| formula | space group | experiment | functional | result |
|---|---|---|---|---|
| MoRh3 | Pm-3m | MoRh3 (P63/mmc): volume 14.02 Å³/atom (diffraction) | DFT-r2SCAN | atomic volume 14.0 Å³ per atom |
| trilithium antimonide | P4/mmm | - | DFT-PBEsol | DOS within ~0.2 eV of EF 0.457 states/eV per atom; ⟨vF⟩ 5.550 10⁵ m/s |